rMS-RPBEl run on TiAu4 in No. 62 (remark: doubtful: it includes the strain energy of another functional's geometry) finished: energy relative to the I4/m structure = 3.81 meV/atom
PBEsol run on cubic SrTiO3 in No. 221, (111) biaxial strain, ε = -2.4% finished: lattice constant a = 3.851 Å, density = 5.340 g/cm³, mean distance to the nearest neighbour = 2.078 Å, shortest distance from Ti to its first shell of neighbours = 1.926 Å, longest distance from Ti to its first shell of neighbours = 1.926 Å, strain normal to the (111) plane = 1.663 %; vs measured: unstrained SrTiO3 (Pm-3m): density = 5.13 g/cm³ (synthetic); unstrained SrTiO3 (perovskite, Pm-3m): a = 3.905 Å (298 K)
PBEsol run on ordered Mg0.5Hg0.5MnTe2 in No. 160 (remark: not the ground state; doubtful: the gap is so narrow that the bands may be crossed or inverted) finished: theoretical band gap = 0.08 eV
r2SCAN run on CoNiSi2 in No. 31 finished: volume = 11.7 Å³/atom
r2SCAN+SOC run on β-InSe, P63/mmc before relaxation finished: theoretical band gap = 0.85 eV; vs measured: band gap = 1.34 eV (12 K, photoluminescence)
r2SCAN run on Co2IrNi3Ga2 in No. 115, (001) biaxial strain, ε = +0.75% finished: lattice constant a = 3.710 Å, lattice constant c = 6.888 Å, density = 10.96 g/cm³, mean distance to the nearest neighbour = 2.508 Å, shortest distance from Co to its first shell of neighbours = 2.508 Å, longest distance from Co to its first shell of neighbours = 2.624 Å
r2SCAN run on P3-type NaVS2 (remark: not the ground state) finished: spin polarisation near the Fermi level = 100 %
WC run on MgFeSn in P4/nmm, spins up-up-down-down (remark: doubtful) finished: energy relative to the parallel start = 41.08 meV per Fe atom
rVV10 run on TaNbPdS6 in No. 8 finished: energy of formation = -0.95 eV/atom
MVS run on BaCaRuBO6 in No. 216 (remark: not the ground state) finished: largest spin moment on one atom = 1.888 μB
WC run on AlBN2 in No. 115, (110)-plane biaxial strain: +3%, cell clamped out of plane finished: hole mass (harmonic mean over directions) = 0.827 m_e
LAK run on Ti5Pd in No. 123, +1.6% strain along [001], no Poisson relaxation finished: density of states within about 0.2 eV of the Fermi level = 1.031 states/eV per atom